We ran r2SCAN+rVV10 on P$_4$S$_3$ [R3m] and found that its average volume per atom is 24.1 A^3/atom. As measured, P4S3 (Pnma) has a volume of 24.29 Å³/atom (diffraction).
We ran r2SCAN+rVV10 on KTiVO5 [Pmn21] and found that its average volume per atom is 13.9 A^3/atom.
We ran GGA-PBE on LaSeI [Pmmn] and found that its average volume per atom is 46.5 A^3/atom.
We ran PBE+U on 2H-BaMnO3 [P63/mmc] and found that its average volume per atom is 14.2 A^3/atom. In the lab, it shows a volume of 13.54 Å³/atom (diffraction).
We ran GGA-PBE on LaIrAl4Si2 [P4/mmm] and found that its average volume per atom is 18.5 A^3/atom.
When NaAgO$_2$ [C2/c] is calculated with r²SCAN, the average volume per atom is 12.4 A^3/atom.
When Cr$_4$GeS$_8$ [F$\bar{4}$3m] is calculated with GGA-PBE, the average volume per atom is 18.3 A^3/atom.
We ran GGA-PBE on LiBe$_2$B [Fm$\bar{3}$m] and found that its average volume per atom is 7.4 A^3/atom.
We ran r²SCAN on CeAuSn [F$\bar{4}$3m] and found that its average volume per atom is 27.4 A^3/atom. Experimentally, CeAuSn (P63mc) has a volume of 24.89 Å³/atom (diffraction).
We ran r²SCAN on LiCa$_2$Ir$_3$ [R$\bar{3}$m] and found that its average volume per atom is 17.8 A^3/atom.
We ran r²SCAN on rock-salt PaN and found that its average volume per atom is 15.1 A^3/atom.
When Cs$_2$ZrCl$_6$ [Fm$\bar{3}$m] is calculated with GGA-PBE, the average volume per atom is 34.8 A^3/atom. When it is measured, the volume is 31.50 Å³/atom (diffraction).
We ran r²SCAN on Ti2IrSi2 [C2/m] and found that its average volume per atom is 14.9 A^3/atom.
We ran r²SCAN on Ni$_2$In$_5$Sn [P$\bar{4}$m2] and found that its average volume per atom is 21.6 A^3/atom.
When K$_4$Mn$_7$As$_6$ [C2] is calculated with r²SCAN, the average volume per atom is 23.6 A^3/atom.
When EuCrO$_2$ [P4/mmm] is calculated with r²SCAN, the average volume per atom is 13.0 A^3/atom.
When BaMg$_2$N$_2$ [P$\bar{3}$m1] (spin polarization neglected) is calculated with r²SCAN, the average volume per atom is 15.7 A^3/atom.
We ran r²SCAN on ScTiC2 [P63/mmc] (no spin) and found that its average volume per atom is 11.4 A^3/atom.
We ran GGA-PBE on Pb$_2$Hf$_5$O$_{12}$ [C2] and found that its average volume per atom is 15.0 A^3/atom.
We ran r²SCAN on Li$_2$FeI$_4$ [P$\bar{4}$2m] and found that its average volume per atom is 35.7 A^3/atom.
When Cs$_2$KAu$_3$Bi$_2$ [R$\bar{3}$m] is calculated with r2SCAN+rVV10, the average volume per atom is 34.5 A^3/atom.
When BaTi$_6$S$_8$ [R$\bar{3}$] (spin polarization neglected) is calculated with GGA-PBE, the average volume per atom is 20.5 A^3/atom.
When Y$_2$FeRh$_3$ [P6$_3$/mmc] is calculated with r²SCAN, the average volume per atom is 17.5 A^3/atom.
We ran GGA-PBE on Li$_3$ScCl$_6$ [C2/m] and found that its average volume per atom is 21.7 A^3/atom.